Simulation summary

When Mn6ZnSn (Pm) is calculated with DFT (PBEsol), the electronic density of states near the Fermi level (within about 0.2 eV) is 1.095 states/eV per atom, the spin polarisation in the vicinity of the Fermi level is -9.83 % and the maximum local spin moment is 2.304 μB.
When HfTi$_{2}$N (Cmc2$_{1}$, no. 36) is calculated with DFT (r2SCAN), the formation energy is -1.1 eV/atom.
We ran HISS on Ga$_{5}$B$_{3}$N$_{7}$Sb (P3m1, no. 156) and found that its electronic density of states near the Fermi level (within about 0.4 eV) is 0.052 states/eV per atom.
When LiH$_{3}$NBr (P2$_{1}$, no. 4) (using the LiH$_{3}$NI cell parameters) is calculated with HSE06+D3, the theoretical bandgap is 5.4 eV.
When BeCdHg$_{4}$Zn$_{2}$Te$_{8}$ (Cm, no. 8) (at p = 4 GPa) is calculated with DFT (PBEsol), the theoretical lowest direct band-gap energy E$_{dir}$ is 0.186 eV.
We ran DFT (r2SCAN) on ordered Zn$_{0.75}$Cd$_{0.25}$SiAs$_{1.5}$Sb$_{0.5}$ (P1, no. 1) and found that its electron effective mass m* is 0.11 m_0.
We ran PBEsol+DMFT on Pd$_{4}$Al (I4/m, no. 87) (using the Ni$_{4}$Al cell parameters) and found that its largest long-lived d-shell local moment in the paramagnetic state is 0.014 μB, its largest instantaneous d-shell magnetic moment is 0.662 μB and its quasiparticle mass enhancement 1/Z is 1.029.
When CaVSe3 (Pnma) is calculated with r²SCAN+rVV10, the mean atomic volume is 22 Å^3/atom.
We ran evGW0@PBEsol on C6HF2N3O6 (C2) (at 1.5 GPa) and found that its theoretical lowest direct band-gap energy E$_{dir}$ is 6.208 eV.
When Cs2KTbCl6 (P4/mmm) (P4/mmm order with 67% unlike pairs) is calculated with DFT (PBEsol), the crystallographic density D$_{x}$ is 3.276 g/cm^3 and the average nearest-neighbour interatomic distance is 2.904 Å.
When Ca2MgPt4Ge3 (P-4m2) is calculated with MACE-MPA-0 (machine-learned potential), the bulk modulus B$_{0}$ is 89 GPa.
We ran PET-OMat-S (machine-learned potential) on Ba$_{3}$Y$_{2}$MoO$_{9}$ (P$\bar{3}$m1, no. 164) and found that its single-crystal elastic constant C44 is 70.67 GPa, its Poisson's ratio (Hill) is 0.264, its polycrystalline longitudinal sound velocity is 5.886 km s⁻¹, its transverse wave speed c$_{T}$ in a polycrystalline solid is 3.334 km s⁻¹ and its θ$_{D}$^el is 439.1 K.
We ran DFT (r2SCAN) on TiPd$_{7}$ (Fm$\bar{3}$m, no. 225) (at p = 3 GPa) and found that its electronic density of states near the Fermi level (within about 0.2 eV) is 1.005 states/eV per atom, its Voigt–Reuss–Hill shear modulus is 69.60 GPa, its Hill Young's modulus E$_{H}$ is 187.8 GPa, its single-crystal elastic constant C11 is 256.8 GPa, its single-crystal elastic constant C12 is 182.4 GPa and its single-crystal elastic constant C44 is 105.7 GPa.
We ran MACE-MPA-0 (machine-learned potential) on YRh$_{2}$GaGe (P4/nmm, no. 129) (using the YRh$_{2}$GaSi cell parameters) and found that its Voigt–Reuss–Hill shear modulus is 28.34 GPa, its Hill Young's modulus E$_{H}$ is 79.95 GPa, its single-crystal elastic constant C11 is 183.4 GPa, its single-crystal elastic constant C12 is 111.3 GPa, its single-crystal elastic constant C13 is 142.5 GPa and its single-crystal elastic constant C33 is 196.6 GPa.
When CrSiS$_{3}$ (R$\bar{3}$, no. 148) is calculated with r²SCAN+rVV10 (remark: not the ground state), the electron effective mass m* is 0.68 m_0.
When CdIrF$_{6}$ (R$\bar{3}$, no. 148) is calculated with DFT (LDA), the electronic density of states near the Fermi level (within about 0.2 eV) is 0.840 states/eV per atom and the spin polarisation in the vicinity of the Fermi level is -80.26 %.
We ran vdW-DF-cx on α-N (Pa-3) (started as Pa-3) and found that its theoretical lowest direct band-gap energy E$_{dir}$ is 6.991 eV. In the lab, N2 (Pa-3) shows an optical gap of 8.5 eV (film, 6 K, VUV absorption).
We ran hybrid DFT (HSE06) on TiSiO4 (I-4m2) and found that its theoretical bandgap is 3.6 eV.
We ran DFT (LDA) on TaRhCoPt (Pmmm, no. 47) and found that its electronic density of states near the Fermi level (within about 0.2 eV) is 0.735 states/eV per atom, its ⟨v$_{F}$⟩ is 2.907 10⁵ m/s, its spin polarisation in the vicinity of the Fermi level is -1.32 % and its maximum local spin moment is 0.224 μB.
We ran PET-OMat-S (machine-learned potential) on ordered Hg$_{0.5}$Zn$_{0.5}$Se$_{0.5}$Te$_{0.5}$ (R3m, no. 160) (remark: without LO-TO splitting) and found that its highest optical phonon frequency at Γ is 193 cm⁻¹.
We ran r²SCAN+D3(BJ) on silver tetrachloroaurate (AgAuCl$_{4}$) (C2/m, no. 12) (remark: doubtful: two programs disagree under rev-vdW-DF2) and found that its unit-cell edge length b is 6.405 Å.
When WMn$_{2}$AlB$_{4}$ (Pmmm, no. 47) is calculated with DFT (r2SCAN), the net magnetic moment μ is 0.4 μB per atom.
When FeCo$_{5}$Ga$_{2}$ (I4/mmm, no. 139) (uniaxial strain ε = +2% along [100]) is calculated with SevenNet-0 (machine-learned potential), the mean atomic volume is 12 Å^3/atom.
We ran DFT (PBEsol) on BaAl$_{4}$S$_{7}$ (C2/c, no. 15) and found that its formation energy is -1.3 eV/atom.
When scandium oxide (Sc$_{2}$O$_{3}$) (C2/m, no. 12) is calculated with HSEsol, the theoretical lowest direct band-gap energy E$_{dir}$ is 5.677 eV. As measured, Sc2O3 (Ia-3) has a band gap of 5.7 eV.
When C$_{3}$Cl$_{3}$BrN$_{2}$S$_{3}$ (P2$_{1}$/m, no. 11) is calculated with HSE06+D3(BJ), the formation energy is 0.1 eV/atom.
We ran DFT (r2SCAN) on Cr$_{4}$SnS$_{8}$ (F$\bar{4}$3m, no. 216) (up-up-down-down magnetic structure) and found that its maximum local spin moment is 2.907 μB and its energy relative to the ferromagnetically initialized state is 38.20 meV per Cr atom.
When WCr$_{2}$PtC (P4/mmm, no. 123) ((001) in-plane biaxial strain of +0.5%) is calculated with r²SCAN+rVV10, the mean atomic volume is 13 Å^3/atom.
When niobium oxide dibromide (NbOBr$_{2}$) (C2, no. 5) is calculated with HSE06+D3, the a-axis lattice constant is 14.35 Å, the unit-cell edge length b is 3.873 Å, the cell parameter along the c axis is 6.988 Å, the crystallographic density D$_{x}$ is 4.763 g/cm^3, the average nearest-neighbour interatomic distance is 2.205 Å and the β (conventional cell) is 105.2 deg.
We ran MACE-MPA-0 (machine-learned potential) on Ga8P4As3Sb (P3m1) and found that its formation energy is -0.3 eV/atom.
We ran DFT (r2SCAN) on Ni3SbI3 (Pm) and found that its crystallographic density D$_{x}$ is 6.316 g/cm^3, its average nearest-neighbour interatomic distance is 2.454 Å, its a-axis lattice constant is 6.497 Å, its unit-cell edge length b is 4.034 Å, its cell parameter along the c axis is 6.861 Å and its β (conventional cell) is 97.21 deg.
We ran DFT (r2SCAN) on Cu$_{2}$MgGeS$_{2}$Se$_{2}$ (C2, no. 5) and found that its formation energy is -0.7 eV/atom.